Simulation summary

When Zr substituting for Ca in C15 CaAl2 [Fd-3m] (25% Zr) is calculated with DFT (PBEsol), the density of states N(E) averaged over approximately E_F ± 0.4 eV is 0.466 states/eV per atom.

When a chlorine-for-carbon substitution (next to 2 Nb and 4 Ta) in TaNbC [#10] (biaxial ε_∥ = +1% in (001) ∥ {10-10}_hex of the parent lattice, 25% Cl-doped) is calculated with DFT (PBEsol), the unit-cell parameter a is 4.981 Å, the unit-cell parameter b is 3.133 Å, the lattice parameter c is 5.522 Å, the mean distance between the dopant and its 6 nearest neighbours is 2.335 Å and the atomic volume change ΔΩ/Ω_0 is 3.545 %.

We ran PET-OMat-S (machine-learned potential) on Ag3In (100) [#12] (film thickness 5.0 Å) and found that its E_surf is 0.58 J/m^2.

We ran GFN1-xTB (tight binding) on ordered Ge0.25Si0.75 [#115] and found that its V/N is 22.5 Å³ per atom.

We ran DFT-LDA on MgAl [#166] and found that its calculated band gap is 0.00 eV. When MgAl (phase not stated) is measured, the band gap is 0 eV (metallic, no gap).

When LiLaVO4 [#129] is calculated with DFT (PBE), the net spin moment is 0.11 μB per atom.

We ran DFT (PBE) on GaAl5P6 [#12] and found that its V/N is 16.4 Å³ per atom.

When the (110) surface of Na2BrF [P4/mmm] (5.6 Å film) is calculated with HSE06@PBE, the VBM depth below vacuum is 8.10 eV.

When TaSiC2 (11-20) [#160] (film thickness 9.6 Å) is calculated with r2SCAN meta-GGA, the density of states N(E) averaged over approximately E_F ± 0.2 eV is 0.202 states/eV per atom.

When TaMoN2 (10-10) [#164] (film thickness 5.0 Å) is calculated with rev-vdW-DF2 (remark: doubtful), the density of states N(E) averaged over approximately E_F ± 0.2 eV is 0.375 states/eV per atom.

When a neutral Pt vacancy in PtSSe [P21/m] (24-atom cell) is calculated with PBE+D3(BJ) (remark: doubtful: the average over energy may be far from the value at the Fermi level itself, and can even change the other way), the density of states N(E) averaged over approximately E_F ± 0.4 eV is 0.313 states/eV per atom.

We ran DFT (PBEsol) on In5GaP3Sb3 [#6] and found that its theoretical density is 5.292 g/cm^3, its mean nearest-neighbour distance is 2.587 Å, its unit-cell parameter a is 7.536 Å, its unit-cell parameter b is 4.314 Å, its lattice parameter c is 10.64 Å and its β (conventional cell) is 90.14 degrees.

When MoNiSi (110) [#216] (film thickness 5.9 Å) is calculated with DFT (PBE), the mean nearest-neighbour distance is 2.376 Å, the distance between the top and bottom atomic planes of the slab is 4.053 Å and the separation of the closest pair of atoms is 2.325 Å.

When a two-dimensional crystal of indium(II) telluride is calculated with DFT (PBE), the CBM depth below vacuum is 3.72 eV.

When rock-salt scandium monoantimonide [#225] is calculated with MACE-MPA-0 (machine-learned potential), the formation energy from the elements is -0.94 eV/atom. Measurements on it find a formation enthalpy of -224 kJ/mol (298 K, direct synthesis calorimetry).

We ran MACE-MPA-0+D3(BJ) (machine-learned potential) on neutral antisite phosphorus on the gallium sublattice in ordered Ga0.5Al0.5P [#31] ((001) biaxial strain ε = +1.5%, 32-atom cell, relative to the pure elements) and found that its energy of formation is 2.31 eV.

When the (100) surface of Ga4AlSb5 [Imm2] (6.6 Å film) is calculated with MACE-MPA-0 (machine-learned potential), the E_surf is 0.44 J/m^2.

When SnPtS2Se2 [#12] is calculated with HSE06@PBE, the calculated smallest valence-to-conduction band gap at the same k-point is 1.521 eV.

We ran WC on corundum-type dirhodium trioxide (0001) (film thickness 7.0 Å) and found that its calculated smallest valence-to-conduction band gap at the same k-point is 0.324 eV. When bulk Rh2O3 (III, Pbca) is measured, the band gap is 1.2 eV.

We ran DFT (PBEsol) on NbVC [#156] and found that its density of states N(E) averaged over approximately E_F ± 0.4 eV is 0.620 states/eV per atom.

When a sheet of W2S3Se [C2/m] (2 layers) is calculated with PBE0@PBE, the VBM depth below vacuum is 6.07 eV.

When FePtNi2 (110) [#47] (film thickness 8.5 Å) is calculated with PET-OMat-S (machine-learned potential), the E_surf is 1.79 J/m^2.

When ordered Al0.5In0.5N [#156] is calculated with PBE+D3(BJ) (remark: doubtful: the cell and its end members may not have kept one structure), the AlN–InN mixing energy (P63mc endmembers as reference) is 137.7 meV/atom.

When SnCuO2 (100) [#129] (film thickness 3.8 Å) is calculated with revPBE+D3(BJ), the density of states N(E) averaged over approximately E_F ± 0.2 eV is 0.215 states/eV per atom.